Calculated properties

Experiment gives ZnGeAs2 (I-42d) at ambient pressure a volume of 22.40 Å³/atom (diffraction). We ran vdW-DF2 on chalcopyrite ZnGeAs2 (at 0.5 GPa) and found that its volume is 25.6 Å3/atom.